Q: What does DFT (r2SCAN) give for a CsCl-type KCl(110) slab (13.2 Å thick)?
A: The specific surface energy is 0.24 J m-2.
Experimentally, KCl (Fm-3m) has a surface energy of 0.11 J/m² (298 K).

Task: estimate the DFT (PBE) result for a 2D slab of SnHfZr<sub>2</sub>Te<sub>8</sub> (space group P2/m) (2 layers thick).
Answer: E<sub>vac</sub> − E<sub>F</sub> 4.96 eV

Task: estimate the DFT (PBE) result for Al<sub>4</sub>NiCuCo<sub>2</sub>Ru<sub>4</sub> (space group C2/m).
Answer: calculated band gap E<sub>g</sub> 0.00 eV

Task: estimate the DFT (PBEsol) result for a neutral magnesium vacancy (VMg) (site 1 of 4) in Mg<sub>4</sub>Se<sub>3</sub>Te (space group Cm) (32-atom supercell, elemental reference states).
Answer: defect formation enthalpy ΔH<sub>f</sub> 4.64 eV

Q: What does PBE0@PBE give for a wurtzite CdS(10-10) slab (7.2 Å thick)?
A: The CBM depth below vacuum is 3.72 eV.
As measured, CdS (P63mc) has an electron affinity of 4.5 eV (n-type).

Q: What does DFT (PBEsol) give for a ThSb<sub>2</sub>(100) slab (space group P4/nmm) (4.4 Å thick)?
A: The mean density of states in a window of roughly ±0.2 eV centred on E<sub>F</sub> is 0.532 states/eV per atom.

Task: estimate the DFT (PBEsol) result for a neutral arsenic self-interstitial (As<sub>i</sub>) in Ga<sub>2</sub>AsSb (space group P3m1) (36-atom supercell, elemental reference states).
Answer: defect formation enthalpy ΔH<sub>f</sub> 2.01 eV

Q: What does PET-OMat-S+D3(BJ) (machine-learned potential) give for a neutral In-on-Y antisite in YSc2InN4 (space group R3m) (32-atom cell, from the pure elements)?
A: The defect formation enthalpy ΔH<sub>f</sub> is 3.93 eV.

Q: What does SCAN give for CoNiSi4 (space group R-3m)?
A: The mean density of states in a window of roughly ±0.4 eV centred on E<sub>F</sub> is 0.177 states/eV per atom.

Q: What does DFT (PBE) give for a neutral tungsten vacancy (VW) (3-fold site) in Al<sub>2</sub>W<sub>3</sub>Ti<sub>3</sub>C<sub>4</sub> (space group P-3m1) (48-site supercell)?
A: The mean outward NN displacement Δr around the defect is -0.015 Å and the largest displacement magnitude among host-lattice atoms is 0.089 Å.

Q: What does PBE+D3(BJ) give for a substitutional tin impurity at the indium site (SnIn) in GaInN<sub>2</sub> (space group P-4m2) (-0.5% biaxial strain in the (001) plane (indexed on the ordered cell), 1 in 8) (remark: doubtful: it includes the strain energy of another functional's geometry)?
A: The substitution energy is 0.62 eV.

Task: estimate the DFT (r2SCAN) result for PtHfSi (space group Pnma).
Answer: a 6.563 Å, cell parameter along the b axis 3.882 Å, c 7.517 Å, density 13.93 g/cm^3, mean NN distance 2.554 Å and min. internuclear distance 2.465 Å
Measurements on it find a = 6.55, b = 3.881, c = 7.505 Å (quoted from experiment, on the paper's own axes).

Q: What does DFT (PBE) give for the (100) surface of GaAl5 (space group C2/m) (12.0 Å film)?
A: The mean density of states in a window of roughly ±0.2 eV centred on E<sub>F</sub> is 0.399 states/eV per atom.

Q: What does DFT (PBEsol) give for a Ga<sub>9</sub>Ta<sub>2</sub>Zr(100) slab (space group C2/m) (13.8 Å thick)?
A: The E<sub>vac</sub> − E<sub>F</sub> is 4.29 eV.

Task: estimate the DFT (PBE) result for an Ag<sub>2</sub>Na<sub>3</sub>Cl<sub>5</sub>(100) slab (space group C2/m) (11.5 Å thick).
Answer: specific surface energy 0.38 J m-2

Q: What does DFT (LDA) give for a sheet of ScBiSSeTe (remark: doubtful)?
A: The CBM depth below vacuum is 5.20 eV.